HgAg2SiTe4 in I-42m was studied in DFT (PBEsol), where its incompressibility equals 48 GPa.

Ti in P6/mmm was studied in PET-OMAD-S (machine-learned potential), where its incompressibility equals 102 GPa. When Ti (P6/mmm) is measured, the bulk modulus is 111 GPa (polycrystal, resonant ultrasound).

Within MACE-MPA-0 (machine-learned potential), PdIrSi2 in Pmn21 is found to have an incompressibility of 177 GPa.

Hf4Cd3SnO12 in Im-3 was studied in MACE-MPA-0 (machine-learned potential), where its incompressibility equals 175 GPa.

HfSSe in P3m1 was studied in rev-vdW-DF2, where its incompressibility equals 36 GPa.

LiBr in F-43m was studied in PBE+D3(BJ), where its incompressibility equals 22 GPa. In experiments on LiBr (NaCl structure, Fm-3m), the bulk modulus is 23.52 GPa (ultrasonic).

La in Fm-3m (at 8 GPa) was studied in DFT (PBE), where its incompressibility equals 47 GPa. Measurements on La (hexagonal, P63/mmc) at ambient pressure find a bulk modulus of 24.29 GPa.

Within DFT (PBEsol), CaLaAlO4 in I4mm is found to have an incompressibility of 168 GPa.